{"formula": "BeHgS2", "sg": "P-4m2", "xc": "PET-MAD-S 1.6 (machine-learned potential)", "formation energy [eV/atom]": -0.67}
{"formula": "ordered Ge0.25Si0.75", "sg": "P-4m2", "case": "+2.4% biaxial strain in the (110) plane", "xc": "PBE0", "calculated smallest direct gap [eV]": 2.072}
{"formula": "rock-salt barium monosulfide", "sg": "Fm-3m", "xc": "GGA-PBE", "Poisson's ratio (Hill average)": 0.256, "longitudinal speed of sound in a polycrystal [km/s]": 4.192, "transverse speed of sound in a polycrystal [km/s]": 2.401, "elastic Debye temperature [K]": 247.1}
{"formula": "ordered Hg0.5Cd0.5S", "sg": "P3m1", "xc": "PBE+D4", "volume [Å³/atom]": 25.6}
{"formula": "AuAg2In", "sg": "P-3m1", "xc": "LDA+SOC", "remark": "doubtful", "density of states within about 0.2 eV of the Fermi level [states/eV per atom]": 0.338, "mean Fermi velocity [10⁵ m/s]": 8.789}
{"formula": "ordered Ga0.5Al0.5P", "sg": "P-4m2", "case": "-2% biaxial strain in the (001) plane", "xc": "WC", "mean electron effective mass [m_e]": 0.46}
{"formula": "AgAl3", "sg": "Cmmm", "xc": "GGA-PBEsol", "density [g/cm³]": 4.813, "mean distance to the nearest neighbour [Å]": 2.827, "lattice constant a [Å]": 5.653, "lattice constant b [Å]": 8.059, "lattice constant c [Å]": 2.860, "mean distance from the Ag site to its 12 nearest neighbours [Å]": 2.845}
{"formula": "wurtzite cadmium(II) telluride", "sg": "P63mc", "experiment": "CdTe (F-43m): highest zone-centre phonon = 141 cm⁻¹ (Raman scattering)", "xc": "PET-OMAD-S (machine-learned potential)", "remark": "without LO-TO splitting", "highest zone-center phonon frequency [cm-1]": 144}
{"formula": "Sr2MoWO8", "sg": "I-4", "xc": "r²SCAN", "remark": "doubtful: it includes the strain energy of another functional's geometry", "energy of mixing from SrMoO4 and SrWO4 in the I41/a structure [meV/atom]": 0.110}
{"formula": "strontiofluorite (strontium difluoride)", "experiment": "C44 = 31.28 GPa (fluorite, single crystal, 300 K, ultrasonic), Poisson's ratio = 0.29 (cubic, polycrystal, 293 K), longitudinal speed of sound = 5.228 km/s (260 K, Hill average of single-crystal elastic constants), transverse speed of sound = 2.844 km/s (fluorite, 300 K, Hill average of single-crystal constants, ultrasonic pulse), Debye temperature = 380 K", "xc": "GGA-PBEsol", "elastic constant C44 [GPa]": 31.79, "Poisson's ratio (Hill average)": 0.299, "longitudinal speed of sound in a polycrystal [km/s]": 5.257, "transverse speed of sound in a polycrystal [km/s]": 2.816, "elastic Debye temperature [K]": 371.6}
{"formula": "NbRuN", "sg": "P4/nmm", "xc": "TPSS", "density of states within about 0.2 eV of the Fermi level [states/eV per atom]": 0.662}
{"formula": "Ti2NbCN2", "sg": "I4/mmm", "case": "on the lattice of Ti2HfCN2", "xc": "r²SCAN", "resistivity times mean free path, ρλ (along c) [10⁻¹⁶ Ω m²]": 16.70}